Calculated properties

Crystal, Symmetry, System, Theory, Remark, Result, experiment
CdS4Sc2 thiospinel, -, -, LDA, -, hole conductivity effective mass (directional harmonic mean) 0.387 m_0, -
CuPt-ordered AsGa2P, -, (11-20) in-plane biaxial strain of -0.75%, GFN1-xTB (tight binding), without LO-TO splitting, highest Γ-point phonon frequency 311 1/cm, -
P2RuTa, Pmm2, -, r²SCAN+rVV10, -, volume 14 Å^3/atom, -
HgSTeZn, R3m, pressurized to 2 GPa, PBE, -, lattice parameter along the a axis 4.252 Å; unit-cell parameter c 20.66 Å; theoretical density 6.555 g/cm^3; average nearest-neighbor distance ⟨dNN⟩ 2.462 Å; shortest center-to-vertex distance in the Te coordination polyhedron 2.618 Å; maximum distance from Te to its first-shell neighbors 2.797 Å, -
Al2Nb3W3, Pmm2, -, WC, -, DOS near EF (about ±0.2 eV) 0.891 states/eV per atom, -
HgTe, P63/mmc, -, PBE+D3, doubtful: it includes the strain energy of another functional's geometry, energy relative to the P3121 phase 165.8 meV per atom, -
GaSeTeTl, P-3m1, -, r²SCAN+D3(BJ), -, formation enthalpy -0.3 eV/atom, -
CdSnTe2, P-6m2, -, LDA, -, theoretical energy band gap 0.0 eV, -
LaLuO6Y2, Pm, -, PBEsol, -, volume 14 Å^3/atom, -
Ni3Pd, R-3m, -, MACE-MPA-0 (machine-learned potential), -, C44 79.54 GPa; Voigt-Reuss-Hill Poisson ratio ν_VRH 0.312; polycrystalline longitudinal sound velocity 5.737 km s⁻¹; vt (polycrystal) 2.999 km s⁻¹; Debye temperature derived from elastic moduli 433.6 K, -
chalcopyrite AgGaSe2, I-42d, -, r2SCAN, -, electron effective mass m* 0.09 m_0, -
SnGe3Si2N8, Pm, "+3.6% biaxial strain in the (001) plane, other dimensions held", HSE06@PBE, -, theoretical energy band gap 3.0 eV, -
Hg2STe, P3m1, uniaxially strained by -2% along [0001], Stillinger-Weber (force field), -, volume 29 Å^3/atom, -
ScB3N4, Pmm2, on the lattice of AlB3N4, WC, -, DOS near EF (about ±0.2 eV) 0.166 states/eV per atom, -
AlN5Sc2Y2, R3m, -, SevenNet-l3i5 (machine-learned potential), -, bulk elastic modulus 179 GPa, -
GaIn3N6Sc2, P4mm, -, PET-OMAD-S (machine-learned potential), without LO-TO splitting, highest Γ-point phonon frequency 692 1/cm, -
Ga2IN, P-6m2, lattice parameters set to Ga2NBr values, r²SCAN+rVV10, -, DOS near EF (about ±0.2 eV) 0.160 states/eV per atom, -
AlCu6Ir, R-3m, -, LDA, -, volume 12 Å^3/atom, -
C6SnTi5, C2/m, -, PBE, -, formation enthalpy -0.4 eV/atom, -
tetragonal CsO2, I4/mmm, at 4 GPa, MACE-MPA-0 (machine-learned potential), without LO-TO splitting, highest Γ-point phonon frequency 1201 1/cm, "CsO2 (I4/mmm) at ambient pressure: highest zone-centre phonon = 1137 cm⁻¹ (300 K, Raman)"
CoGePd, P4/nmm, lattice parameters set to IrPdGe values, PBEsol, -, DOS near EF (about ±0.2 eV) 1.186 states/eV per atom; spin polarization P close to the Fermi level -56.09 %; highest spin magnetic moment among all atomic sites 0.508 μ_B, -
spinel Cr2CuSe4, -, uniaxially strained by +1.6% along [001], PBEsol, -, theoretical energy band gap 0.0 eV, "unstrained Cr2CuSe4 (spinel, Fd-3m): band gap = 0 eV (metallic, no gap)"
BiTe, Fm-3m, "biaxially strained by +1.5% in the (110) plane, cell otherwise fixed", PET-OMAD-S (machine-learned potential), -, energy relative to the unstrained structure 4.988 meV per atom; ⟨σ∥⟩ (tension positive) 1.475 GPa, -
AlFePtRh, Pmmm, -, PET-OMat-S (machine-learned potential), -, volume 14 Å^3/atom, -
MnGa, P4/mmm, on the lattice of TiGa, PET-OMat-S (machine-learned potential), -, frequency of the lowest Γ-point optical mode (negative values denote imaginary frequencies) 127.4 1/cm, -
CFeO2Sr, P4/mmm, -, PBEsol, -, volume 11 Å^3/atom, -
InN8ScY6, C2/m, -, PBEsol, doubtful: it includes the strain energy of another functional's geometry, formation enthalpy -1.6 eV/atom, -
Mg4GeSiO8, P3m1, +1.5% biaxial strain in the (0001) plane, MACE-MPA-0 (machine-learned potential), -, volume 11 Å^3/atom, -
AlGaP2, P3m1, uniaxially strained by -1% along [1-100], PBE, -, energy relative to the unstrained structure 0.843 meV per atom; stress along the uniaxial loading direction (positive for tension) -1.267 GPa, -
Mo3N4Ta, P-3m1, -, PET-OMat-S (machine-learned potential), -, frequency of the lowest Γ-point optical mode (negative values denote imaginary frequencies) 98.39 1/cm, -
Al3N8Sc5, Pm, -, PBE, -, lattice parameter along the a axis 5.360 Å; cell parameter along the b axis 3.090 Å; unit-cell parameter c 10.21 Å; theoretical density 4.163 g/cm^3; average nearest-neighbor distance ⟨dNN⟩ 2.138 Å; β (conventional cell) 99.92 deg, -
GaIn3P3Sb, R3m, (0001) in-plane biaxial strain of -1.5%, PET-OMAD-S (machine-learned potential), -, frequency of the lowest Γ-point optical mode (negative values denote imaginary frequencies) 47.87 1/cm, -